First-principles data

Compound & Symmetry & Functional & B$_{0}$ [GPa] & measured \\
\hline
RuN$_{2}$ & Pnnm & DFT-r2SCAN & 311 & bulk modulus 330 GPa (equation of state) \\
Sc$_{2}$SeS$_{2}$ & Fddd & r2SCAN+rVV10 & 62 & - \\
LaMg$_{3}$Ga$_{2}$ & P6/mmm & DFT-r2SCAN & 52 & - \\
Cu$_{2}$MgSiSeS$_{3}$ & Pmn2$_{1}$ & r2SCAN+rVV10 & 79 & - \\
B$_2$ErIrRu$_2$ & Cmmm, no. 65 & DFT-r2SCAN & 250 & - \\
Ga$_{2}$Al$_{2}$GeO$_{8}$ & C2/m & DFT-r2SCAN & 181 & - \\
Sc$_{2}$Zr$_{3}$N$_{4}$ & C2/m & DFT-r2SCAN & 198 & - \\
La$_{3}$Sc$_{2}$Ga$_{3}$O$_{12}$ garnet & - & DFT-r2SCAN & 152 & - \\
HfNi2ZnAl4 & I4/mmm & DFT-r2SCAN & 133 & - \\
Y$_{2}$CuSe & Cmcm & r2SCAN+rVV10 & 80 & - \\
BaSb$_{8}$ & P-1 & DFT-r2SCAN & 19 & - \\
Tb$_{2}$SeS$_{2}$ & Pnma & DFT-r2SCAN & 84 & - \\